First-principles data

Compound, Symmetry, System, observed, Theory, Atomic volume [Å³ per atom]
FeB4, Pnnm, +3% uniaxial strain along [010], unstrained FeB4 (Pnnm): volume = 7.28 Å³/atom (diffraction), MACE-MPA-0 (machine-learned potential), 7.1